Computed values

* YScBN3 (P3m1): PBEsol volume 10.2 Å³/atom
* VMo2WTe8 (Pm, no. 6), (001) plane strained biaxially by -1.2%: PBE+D3(BJ) density of states within about 0.4 eV of the Fermi level 0.363 states/eV per atom, energy relative to the unstrained cell 3.475 meV/atom, mean in-plane stress, positive in tension -1.990 GPa
* Pb2TiSnO6 (Amm2): LDA+U volume 12.9 Å³/atom
* Al4GaYN6 (Cm, no. 8): PBE energy of formation -1.17 eV/atom
* Ti3Hf (P4/mmm, no. 123): PET-OMAD-S (machine-learned potential) volume 17.9 Å³/atom
* Cu4Mg4S5Se3 (R3m, no. 160): PBEsol density of states within about 0.4 eV of the Fermi level 0.561 states/eV per atom
* gadolinium cuprate (I4/mmm, no. 139): LDA lattice constant a 3.819 Å, lattice constant c 11.66 Å, density 8.629 g/cm³, mean distance to the nearest neighbour 2.100 Å; vs observed: a = 3.892, c = 11.878 Å (diffraction)
* AgCuO (Cmcm), +3% biaxial strain in the (100) plane, other dimensions held: PBE+D3(BJ) computed smallest direct gap 0.989 eV
* cubic strontium titanate (Pm-3m, no. 221), (001) plane strained biaxially by -1%: SevenNet-l3i5+D3(BJ) (machine-learned potential) volume 11.9 Å³/atom; vs observed: unstrained SrTiO3 (Pm-3m): volume = 11.85 Å³/atom (diffraction)
* Y2GeSiO7 (Cm, no. 8), under uniaxial strain of +0.75% in the [001] direction: MACE-MPA-0 (machine-learned potential) volume 14.0 Å³/atom
* Sr2Zr2Sb3Cl3 (Amm2): PBE energy of formation -1.15 eV/atom
* Ti5MoIr6 (Pm): PET-OMAD-S (machine-learned potential) volume 14.6 Å³/atom
* perovskite cesium cadmium fluoride: PET-OMAD-S+D3(BJ) (machine-learned potential) volume 17.4 Å³/atom
* TiZr6N7 (R-3m, no. 166): LDA energy of formation -2.17 eV/atom
* InPS2Te2 (C2, no. 5), (001) plane strained biaxially by -2%: PBE+D3(BJ) mean electron mass 0.39 m_e
* SiO2 (P6222): LDA volume 13.7 Å³/atom; vs observed: volume = 13.23 Å³/atom (diffraction)
* PbSi4C3Ge2 (R3m), at 6 GPa: r²SCAN+rVV10 volume 14.3 Å³/atom
* HgCdSe2 (P-4m2, no. 115), (001) plane strained biaxially by +0.5%: SevenNet-l3i5+D3(BJ) (machine-learned potential) lowest optical phonon at the zone centre (negative if imaginary) 24.09 cm⁻¹
* Fe3Mn (Cmmm, no. 65): PBEsol density of states within about 0.2 eV of the Fermi level 1.023 states/eV per atom, mean Fermi velocity 2.994 10⁵ m/s, spin polarisation near the Fermi level 43.12 %, largest spin moment on one atom 2.284 μB
* YBe2N2Cl (P-6m2, no. 187): PBE energy of formation -0.96 eV/atom
* CoWSi (Amm2, no. 38), under uniaxial strain of +0.8% in the [010] direction: PBE density of states within about 0.4 eV of the Fermi level 0.604 states/eV per atom, energy relative to the unstrained cell 0.867 meV/atom, uniaxial stress, positive in tension 2.836 GPa
* AgNi2Rh (P3m1, no. 156): PW91 density of states within about 0.2 eV of the Fermi level 1.583 states/eV per atom, mean Fermi velocity 2.025 10⁵ m/s
* MoW (Cmmm, no. 65), under uniaxial strain of -1.6% in the [001] direction: EAM (force field) lowest optical phonon at the zone centre (negative if imaginary) 159.2 cm⁻¹
* SiGe (Cm, no. 8), under biaxial strain of +1.6% in the (001) plane, other dimensions fixed: PBE mean distance to the nearest neighbour 2.430 Å, shortest distance from Si to its first shell of neighbours 2.389 Å, longest distance from Si to its first shell of neighbours 2.486 Å
* Cu4ZrLu2Ca (R-3m, no. 166), under uniaxial strain of -1.5% in the [0001] direction: PBE volume 19.5 Å³/atom
* VWO4 (P2/m, no. 10), under uniaxial strain of -0.75% in the [001] direction: PBE volume 10.8 Å³/atom
* AuPt (P4/mmm, no. 123), (110) plane strained biaxially by -1%: PBEsol volume 15.9 Å³/atom
* GeSiN2O (P2_1, no. 4), (100) plane strained biaxially by +1.5%: GW (G0W0@PBE) computed smallest direct gap 5.489 eV
* VTaO5 (Pm, no. 6), external pressure of 4.5 GPa: r2SCAN volume 11.8 Å³/atom; vs observed: VTaO5 (Pnma) at ambient pressure: volume = 16.19 Å³/atom (diffraction)
* GaBAsSb (R3m, no. 160): r²SCAN+D3(BJ) (remark: doubtful: it includes the strain energy of another functional's geometry) energy of formation -0.01 eV/atom
* Cd3ICl5, sheet: PBEsol (remark: doubtful) electron affinity 3.63 eV
* Co6Fe6ErB6 (R-3m, no. 166): PBE energy of formation -0.29 eV/atom